DFT results

Hf5 N4 Y1 (space group C2/m), (1 1 2̄) face by DFT-r2SCAN => surface energy 1.63 J/m2
Ca2 O3 Sr1 (space group P3̄m1) by DFT-HSE06 => calculated least direct gap 5.31 eV, calculated band gap with spin-orbit coupling 4.99 eV
Mn1 Ta1 (space group Pm3̄m) by DFT-r2SCAN => shear modulus 129 GPa, Young's modulus 332 GPa
C4 O2 Ti9 (space group P3̄c1) by DFT-r2SCAN => volume 11.6 Å³/atom
Os1 P1 S1 (space group P2₁/c) by r2SCAN+rVV10 => energy of formation -0.58 eV/atom
zinc-blende beryllium polonide by DFT-HSE06 => calculated least direct gap 2.53 eV, calculated band gap with spin-orbit coupling 1.37 eV
SrAlF₅ (strontium aluminum fluoride) (space group P2₁/c) by DFT-HSE06 => calculated least direct gap 9.84 eV, calculated band gap with spin-orbit coupling 9.82 eV
Se1 Ta2 (space group C2/m), (0 0 1) face by RPBE => adsorption energy of O by RPBE -0.82 eV
Pt1 Rh36 Sn23 (space group R3) by DFT-r2SCAN => energy of formation -0.31 eV/atom
As2 Cd1 K4 (space group R3̄m) by DFT-HSE06 => volume 39.1 Å³/atom; vs observed: volume 38.42 Å³/atom (diffraction)
Bi1 Ca2 Na3 O6 (space group Fddd) by the study of doping limits (r2SCAN, against HSE06's band edges) => n-type doping limit below the conduction-band bottom 0.32 eV, p-type doping limit above the valence-band top 1.51 eV
Ir1 Ni3 Si4 (space group P2₁/m), (2 1 0) face, no spin by RPBE => surface energy 1.60 J/m2
Al4 Au1 Ru3 (space group P4/mmm) by DFT-r2SCAN => bulk modulus 196 GPa
La3ZnO6 (space group Cmc21), (111) surface by DFT-r2SCAN => surface energy 0.79 J/m2
Cu2 In2 S5 Zn1 (space group Cm), Cr_{In} by the study of a defect (r2SCAN, against HSE06's band edges) => defect's formation energy in mid-gap, under the growth that favours it 0.97 eV
Ca3NiTi8F40 (space group P1) by DFT-PBEsol (remark: the magnetic order is undecided) => net moment 0.04 μB/atom
SrBrCl (space group F-43m) by DFT-HSE06 => calculated least direct gap 6.22 eV, calculated band gap with spin-orbit coupling 5.90 eV
BaGd2O4 (space group Pnma), (001) surface by DFT-r2SCAN => ionization energy 4.62 eV
HfTiN2 (space group R-3m) by DFT-r2SCAN => bulk modulus 274 GPa
N2 Si1 Y3 (space group Pmmn), (1 0 1) face by r2SCAN+rVV10 => work function 3.21 eV
Ag1 In5 Rh6 (space group Cmmm), (1 3 2) face by DFT-r2SCAN => surface energy 1.47 J/m2
Ba2 Se4 V1 (space group P2₁/m) by DFT-r2SCAN => calculated band gap 0.27 eV
Zn3Al2Te6 (space group R3) by DFT-r2SCAN => energy of formation -0.56 eV/atom
Mg₂SiO₄ (magnesium orthosilicate) (space group Cmc2₁) by DFT-r2SCAN => energy of formation -2.87 eV/atom; vs observed: Mg2SiO4 (Pnma): formation enthalpy -512.6 kcal/mol (298 K)